Computed values

Compound  Symmetry  System  Method  Remark  Computed electronic band gap [eV]  measured
SrAl2H2 (strontium aluminum hydride)  P-3m1  -  DFT-HSE06  -  0.00  -
Ag-Cu compound Ag6Cu  R-3  (10-11) facet, slab thickness = 14.2 Å  DFT-PBEsol  -  0.00  -
AgCuIn2Se4 (silver copper indium selenide)  I-42m  (100) facet, slab thickness = 14.8 Å  HSEsol  -  0.78  AgCuIn2Se4 (alloy, I-42d): band gap = 1.09 eV (film, 300 K, optical transmission)
Y2Sc5N7 (yttrium scandium nitride)  C2/m  (001) facet, slab thickness = 14.3 Å  HISS+SOC  -  1.79  -
anatase-type ZrO2  I41/amd  (110) surface, 7.1 Å film  DFT (LDA)  -  3.15  ZrO2 (phase not stated): band gap = 5.8 eV (gate oxide)
AlPSSi  P3m1  -  HSE06+D3  -  1.86  -
InHf5N4  C2/m  -  optB88-vdW  -  0.00  -
TiCo2Al2  -  (100) film, about 11 Å thick  DFT-HSE06  -  0.00  -
W-Co-Pt compound W2Co3Pt4  C2/m  -  DFT-HSE06  doubtful: the cell isn't fully relaxed  0.00  -
MgY2S3 (magnesium yttrium sulfide)  -  thin film exposing the (100) face, film thickness ~8 Å, {110}-oriented with respect to the parent cubic axes, La in place of the outermost Y  HISS  -  0.00  -
ClNU  P4/nmm  (100) facet, slab thickness = 3.8 Å  DFT-HSE06  doubtful  2.43  -
NaSr3Sb2H  Immm  (010) surface, 12.2 Å film  HISS+SOC  -  0.54  -
Mg2Si (magnesium silicide)  Pnma  (001) facet, slab thickness = 16.0 Å  DFT-PBEsol  -  0.00  bulk Mg2Si (phase not stated): band gap = 0.78 eV (single crystal, from temperature dependence of resistivity, resistivity versus temperature)
Hg3Zn2Te5 (mercury zinc telluride)  R3m  (11-20) facet, slab thickness = 4.5 Å  DFT-HSE06  -  2.35  -
Mo-Pd compound MoPd3  R-3m  (11-20) facet, slab thickness = 4.1 Å  DFT-HSE06  -  0.00  -
AlCHf2 MAX phase  P6_3/mmc  (11-20) facet, slab thickness = 8.1 Å  HSEsol  -  0.00  -